Calculated properties

Formula & Symmetry & Case & Method & Volume [Å³/atom] & lab value \\
\hline
N$_{3}$Y$_{2}$Zr & P$\bar{3}$m1 & at 8 gigapascals & PET-OMAD-S (machine-learned potential) & 12.8 & - \\
MoNbW$_{4}$ & C2/m & -1.5% strain applied along the [010] axis & MACE-MPA-0 (machine-learned potential) & 16.3 & - \\
CaSn2Se3 & I4/mmm & - & DFT (r2SCAN) & 27.1 & - \\
GaHfRhRu & F$\bar{4}$3m & (001)-plane biaxial strain: +4.5% & HSEsol & 15.6 & - \\
Fe$_{3}$Ge & Pm$\bar{3}$m & (001)-plane biaxial strain: -1.6% & DFT (PBEsol) & 11.4 & unstrained Fe3Ge (P63/mmc): volume 12.21 Å³/atom (diffraction) \\
B$_{2}$InSeZr$_{4}$ & P$\bar{6}$m2 & - & vdW-DF3-opt1 & 18.3 & - \\
wurtzite GaN & P63mc & +3% biaxial strain in the (10-10) plane & DFT (PBEsol) & 11.8 & unstrained GaN (P63mc): volume 11.52 Å³/atom (diffraction) \\
Al$_{4}$Ga$_{3}$Sr$_{2}$Zn & P$\bar{4}$m2 & - & DFT (PBEsol) & 20.5 & - \\
Na2TlPSe4 & I-42m & - & hybrid DFT (HSE06) & 28.8 & - \\
Hg2Te2Se3S & Cm & - & rVV10 & 28.1 & - \\
AgAlSe$_{2}$ (silver aluminum selenide) & P3m1 & -0.75% strain applied along the [1$\bar{1}$00] axis & DFT (r2SCAN) & 21.3 & unstrained AgAlSe2 (I-42d): volume 23.83 Å³/atom (diffraction) \\
BaCaMgTe3 & Cmcm & -1.5% biaxial strain in the (100) plane & vdW-DF3-opt2 & 33.1 & - \\
AgZn2AlS4 & I-42m & - & DFT-LDA & 19.7 & - \\
scheelite-type LuVO4 & I41/a & at 20 GPa & HSE12s & 10.2 & LuVO4 (I41/amd) at ambient pressure: volume 12.80 Å³/atom (298 K, diffraction) \\
anti-CdI2-type dititanium oxide & - & - & DFT (PBEsol) & 11.9 & - \\
Co$_{2}$RuTa & P4/mmm & - & DFT (PBEsol) & 12.5 & - \\
LiHg2BSe4 & I-4 & -3% biaxial strain in the (001) plane & DFT (r2SCAN) & 22.5 & - \\
RhCuAl4 & R-3m & - & DFT-LDA & 15.8 & - \\
AsBi$_{3}$Ga$_{3}$In & Amm2 & (001)-plane biaxial strain: -0.5% & MACE-MPA-0+D3(BJ) (machine-learned potential) & 30.6 & - \\
double perovskite Cs2AgInF6 & Fm-3m & - & DFT (PBEsol) & 18.3 & - \\
As2SeSCl2 & Pm & - & DFT-LDA & 22.2 & - \\
As$_{4}$SSc$_{4}$Zn & R3m & - & DFT (PBEsol) & 25.9 & - \\
ZnGa2SnN4 & I-42m & - & DFT (r2SCAN) & 12.4 & - \\
Cd$_{6}$SSe$_{3}$Te$_{2}$ & C2 & - & SevenNet-l3i5+D3(BJ) (machine-learned potential) & 29.9 & - \\
AlGaNP & R3m & - & TM & 15.4 & - \\
CaO$_{3}$SeW & P1 & - & DFT (PBEsol) & 16.9 & - \\
Al$_{2}$Se$_{4}$Te & I4/m & - & PET-OMAD-S (machine-learned potential) & 25.0 & - \\
Ge$_{3}$Hf$_{3}$N$_{8}$ & R$\bar{3}$m & - & DFT (PBEsol) & 11.6 & - \\
Zn3Sn2Te5 & C2/m & - & DFT (PBEsol) & 25.8 & - \\
BaGe2 & P-3m1 & - & r²SCAN+rVV10 & 27.4 & BaGe2 (I41/amd): volume 27.93 Å³/atom (diffraction) \\
Ag$_{2}$CV$_{2}$ & R$\bar{3}$m & - & optB86b-vdW & 13.4 & - \\
GePb$_{2}$Sn & Pmm2 & at 1.5 gigapascals & optB88-vdW & 35.2 & - \\